Calculated properties

Crystal; Space group; Case; Method; Volume [Å³/atom]; lab value
YInBr6; C2; -; HSE06+D3; 34.5; -
WMoIrPt; Pmmm; -; HSE12; 14.7; -
Au2Cu; P4/nmm; -; HSEsol; 15.1; -
RbYIn2F6; R3; -; PBEsol; 21.2; -
Zn4Sn2TeSe5; C2/m; -; MACE-MPA-0 (machine-learned potential); 22.9; -
B4P3Sb; P3m1; +1% uniaxial strain along [1-100]; LDA; 12.9; -
PbClBr; P4/nmm; -; LDA; 28.7; -
Mg4LaY; F-43m; -4.5% biaxial strain in the (110) plane; PET-MAD-S 1.6 (machine-learned potential); 25.4; -
CSi2; C2/m; -; GFN1-xTB (tight binding); 14.4; -
In3GaAlSb5; R3m; -; PET-OMAD-S (machine-learned potential); 32.2; -
RhPd5; P4/mmm; -2% biaxial strain in the (100) plane; PBEsol; 14.1; -
WPtCu; I4mm; -; r²SCAN+rVV10; 14.0; -
trigonal barium disilicide; -; at 6 GPa; MS2; 23.0; BaSi2 (P-3m1) at ambient pressure: volume = 25.20 Å³/atom (diffraction)
Ta2CrCo3; R-3m; -; HSE06; 12.5; -
Mg2ZrRh4Ge; P4/mmm; -; PBEsol; 14.8; -
Sn4GePb3; Pmm2; -; PET-OMat-S (machine-learned potential); 37.5; -
ZrPtIn; P-62m; -; HSE06; 19.4; -
Na3TaSeS3; Cm; -; PBEsol; 28.8; -
CuAgCoBr4; I-4; +3% uniaxial strain along [110]; PBE0; 29.7; -
hexagonal-diamond germanium; P63/mmc; +1.6% biaxial strain in the (0001) plane; GFN1-xTB (tight binding); 24.9; unstrained Ge (Fd-3m): volume = 22.64 Å³/atom (298 K, diffraction)
BaCdOPo; P63mc; +0.75% biaxial strain in the (10-10) plane; vdW-DF2; 32.9; -
TiZn2Ga; P4/mmm; -; HSE12s+SOC; 15.0; -
PdAg7; Fm-3m; -; PBEsol; 16.3; -
Cd2Zn3S3Te2; R3m; -; HSE06; 25.6; -
silicon carbide (SiC); P3m1; -; Tersoff (force field); 10.1; SiC (R3m): volume = 10.35 Å³/atom (diffraction)
Hf2N2S; I4/mmm; -; LDA; 19.3; -
Pt2P3N; P21; -; MACE-MPA-0 (machine-learned potential); 14.5; -
Bi2Si2O7; C2/m; at 3 GPa; mBEEF; 13.6; -
ScNiMg; P-62m; -; optPBE-vdW; 17.8; -
Hg2Mg3S2Te3; Imm2; -; BEEF-vdW; 31.1; -
Co2SnGe2; P-3m1; -; SevenNet-l3i5 (machine-learned potential); 15.8; -
Nb4SiGe3Se4; I-42m; -; rVV10; 19.8; -